Computed values

According to HSE06, silver(I) iodide-IV has a calculated direct band gap of 2.38 eV. Measurements on AgI (P63mc) find a band gap of 2.8 eV. At the r2SCAN level, BiTaOF6 in P2_1/m, #11 shows a calculated direct band gap of 5.06 eV. According to HSE06, 2H-MoS2 in P63/mmc has a calculated direct band gap of 2.08 eV. At the HSE06 level, Rb2TeBr4 in P4/mmm, #123 shows a calculated direct band gap of 2.01 eV.